crystal & space group & case & theory & result & expt. \\
\hline
AgPdLaCa & Amm2 & - & DFT-r2SCAN & formation energy from the elements -0.55 eV/atom & - \\
Au₉Pt₂Ni & C2/m & +1.5% equibiaxial strain in (001) & DFT-r2SCAN & unit-cell edge length a 5.032 Å; unit-cell parameter b 8.712 Å; lattice constant c 9.317 Å; density ρ 18.36 g cm⁻³; mean nearest-neighbour distance 2.793 Å; shortest Ni nearest-neighbour distance 2.748 Å & - \\
BaSrNi2Si2 & Imma & - & DFT-r2SCAN & density ρ 4.366 g cm⁻³; mean nearest-neighbour distance 2.607 Å; unit-cell edge length a 5.698 Å; unit-cell parameter b 5.709 Å; lattice constant c 18.64 Å; average nearest-neighbor distance around Ba (CN = 13) 3.635 Å & - \\
Au₂Cs₃Br & Immm & - & DFT-PBEsol & compression modulus 11 GPa & - \\
Al4N3P & Pm & - & DFT-PBEsol & wavenumber of the lowest-lying optical phonon at the Brillouin zone centre (negative if imaginary) 152.1 cm-1 & - \\
CuHg₅ & P4/mmm & - & LDA (VWN) & theoretical energy gap 0.00 eV & - \\
Fe6Al3V2Si & Cmmm & - & MACE-MPA-0 (machine-learned potential) & S-wave velocity of the polycrystalline material 4.125 km/s; θ_D from elastic constants 605.8 K & - \\
Rb₂K₂Cs₄Se₃S & Fmm2 & - & GAM & electron effective mass 0.32 m_e & - \\
M-fergusonite NbLuO₄ & - & +2% equibiaxial strain in (001) & DFT-HSE06 & unit-cell edge length a 7.127 Å; unit-cell parameter b 11.08 Å; lattice constant c 5.067 Å; density ρ 7.571 g cm⁻³; mean nearest-neighbour distance 1.935 Å; shortest O nearest-neighbour distance 1.849 Å & NbLuO4 (C2/c): a = 6.981, b = 10.827, c = 5.041 Å (single crystal, single-crystal X-ray diffraction, on the paper's own axes) \\
GaAlNaLiS₄ & I4̄ & - & TM & volume per atom 21.0 A^3/atom & - \\
Au₂Ag₃Ca & Imm2 & - & DFT-PBEsol & longitudinal wave speed c_L in a polycrystal 3.658 km/s; S-wave velocity of the polycrystalline material 1.762 km/s; θ_D from elastic constants 220.3 K & - \\
Zn₄CdS₃Te₂ & Imm2 & - & TASK & electron effective mass 0.20 m_e & - \\